## hcp Re in P63/mmc
PET-OMAD-S (machine-learned potential) results
remark: without LO-TO splitting
highest optical phonon frequency at Γ: 147 cm⁻¹

## titanium hydride (TiH2) in P42/mnm
PBEsol results
remark: without LO-TO splitting
highest optical phonon frequency at Γ: 1783 cm⁻¹

## HfNiGe in F-43m
PBEsol results
remark: without LO-TO splitting
highest optical phonon frequency at Γ: 250 cm⁻¹

## AgCuAl in P3m1
EAM (force field) results
remark: without LO-TO splitting
highest optical phonon frequency at Γ: 260 cm⁻¹

## RuAgRh2 in P3m1
PBEsol results
remark: without LO-TO splitting
highest optical phonon frequency at Γ: 260 cm⁻¹

## ordered Nb0.5Ta0.5N in P-3m1
MACE-MPA-0 (machine-learned potential) results
remark: without LO-TO splitting
highest optical phonon frequency at Γ: 496 cm⁻¹

## kotulskite (palladium monotelluride) in P63/mmc
PET-OMAD-S (machine-learned potential) results
remark: without LO-TO splitting
highest optical phonon frequency at Γ: 189 cm⁻¹

## Cu3Au-type NaPb3
PET-OMAD-S (machine-learned potential) results
remark: without LO-TO splitting
highest optical phonon frequency at Γ: 139 cm⁻¹

## Rb3NbO8 in I-42m
PBEsol results
remark: without LO-TO splitting
highest optical phonon frequency at Γ: 913 cm⁻¹
lab value: highest zone-centre phonon 838 cm⁻¹ (powder, Raman)

## wurtzite zinc oxide in P63mc, uniaxially strained by +1.5% along [0001]
PBEsol results
remark: without LO-TO splitting
highest optical phonon frequency at Γ: 534 cm⁻¹
lab value: unstrained ZnO (P63mc): highest zone-centre phonon 551.7 cm⁻¹ (single crystal, 10 K, inelastic neutron scattering)

## YPd2Sn in Fm-3m
PBEsol results
remark: without LO-TO splitting
highest optical phonon frequency at Γ: 174 cm⁻¹

## zinc-blende Si0.5Ge0.5 in F-43m, -0.8% biaxial strain parallel to (001)
LDA results
remark: without LO-TO splitting
highest optical phonon frequency at Γ: 422 cm⁻¹
lab value: Si0.5Ge0.5 (diamond-type random alloy, Fd-3m): highest zone-centre phonon 490 cm⁻¹ (film, 300 K, Raman scattering)

## BaAlGa in P-6m2
PBEsol results
remark: without LO-TO splitting
highest optical phonon frequency at Γ: 269 cm⁻¹

## CsCl-type YMg
optB88-vdW results
remark: without LO-TO splitting
highest optical phonon frequency at Γ: 221 cm⁻¹

## MgZnSe2 in P3m1, -1% biaxial strain in the (0001) plane
PBEsol results
remark: without LO-TO splitting
highest optical phonon frequency at Γ: 295 cm⁻¹

## Hf2TiC2N in P-3m1
SevenNet-l3i5 (machine-learned potential) results
remark: without LO-TO splitting
highest optical phonon frequency at Γ: 631 cm⁻¹

## half-Heusler ScNiSb
PBEsol results
remark: without LO-TO splitting
highest optical phonon frequency at Γ: 247 cm⁻¹

## NiAs-type MgS in P63/mmc
PBEsol results
remark: without LO-TO splitting
highest optical phonon frequency at Γ: 410 cm⁻¹
lab value: MgS (Fm-3m): highest zone-centre phonon 240 cm⁻¹ (infrared spectroscopy)

## cubic strontium fluoride, +1.5% biaxial strain parallel to (110)
PBEsol results
remark: without LO-TO splitting
highest optical phonon frequency at Γ: 283 cm⁻¹
lab value: unstrained SrF2 (fluorite, Fm-3m): highest zone-centre phonon 383 cm⁻¹ (300 K)

## InGaAlP3 in P3m1, +1.6% uniaxial strain along [0001]
PBEsol results
remark: without LO-TO splitting
highest optical phonon frequency at Γ: 425 cm⁻¹

## rock-salt rubidium iodide in Fm-3m
PBE results
remark: without LO-TO splitting
highest optical phonon frequency at Γ: 65 cm⁻¹
lab value: RbI (Fm-3m): highest zone-centre phonon 76 cm⁻¹ (film, far-infrared transmission)

## RuRh in R-3m
MACE-MPA-0 (machine-learned potential) results
remark: without LO-TO splitting
highest optical phonon frequency at Γ: 182 cm⁻¹

## LiYTe2 in R-3m
PBEsol results
remark: without LO-TO splitting
highest optical phonon frequency at Γ: 224 cm⁻¹

## ordered PtGe0.5Si0.5 in P4/mmm
r2SCAN results
remark: without LO-TO splitting
highest optical phonon frequency at Γ: 333 cm⁻¹

## Ca3BN3 in P4/mmm, -3.6% (001) biaxial strain, out-of-plane dimension fixed
PBEsol results
remark: without LO-TO splitting
highest optical phonon frequency at Γ: 1744 cm⁻¹

## zircon-type yttrium arsenate
PET-OMAD-S (machine-learned potential) results
remark: without LO-TO splitting
highest optical phonon frequency at Γ: 851 cm⁻¹
lab value: highest zone-centre phonon 888 cm⁻¹ (powder, Raman)

## L10 AuCu in P4/mmm, at 3 GPa
PBEsol results
remark: without LO-TO splitting
highest optical phonon frequency at Γ: 213 cm⁻¹

## delafossite copper aluminum oxide in R-3m, pressurized to 8 GPa
PBEsol results
remark: without LO-TO splitting
highest optical phonon frequency at Γ: 790 cm⁻¹
lab value: CuAlO2 (delafossite 3R, R-3m) at ambient pressure: highest zone-centre phonon 773 cm⁻¹ (powder, 300 K, Raman spectroscopy)

## AlCoCu2 in P4mm
EAM (force field) results
remark: doubtful: it relaxed to a cell whose proportions differ from the given one's by over 8%; without LO-TO splitting
highest optical phonon frequency at Γ: 284 cm⁻¹

## hcp Y in P63/mmc
PBEsol results
remark: without LO-TO splitting
highest optical phonon frequency at Γ: 154 cm⁻¹

## breithauptite (nickel antimonide)
PET-OMat-S (machine-learned potential) results
remark: without LO-TO splitting
highest optical phonon frequency at Γ: 255 cm⁻¹

## beryllium hydride (BeH2) in P42/mnm
PBEsol results
remark: without LO-TO splitting
highest optical phonon frequency at Γ: 1747 cm⁻¹